First-principles data

Bi6Cu3S10I in Pnma
functional: DFT (r2SCAN)
formation energy: -0.39 eV/atom

YSi2 in P6/mmm
functional: r²SCANh
V/N: 18.9 Å^3/atom
experiment: volume 17.53 Å³/atom (diffraction)

hexagonal GaN
functional: r²SCAN+D4
incompressibility: 202 GPa
experiment: bulk modulus 193 GPa (hexagonal, Voigt average of measured single-crystal stiffnesses)

Ti3GeC2 in P63/mmc
functional: HSEsol
unit-cell edge length a: 3.050 Å
c: 17.649 Å
experiment: a = 3.07, c = 17.76 Å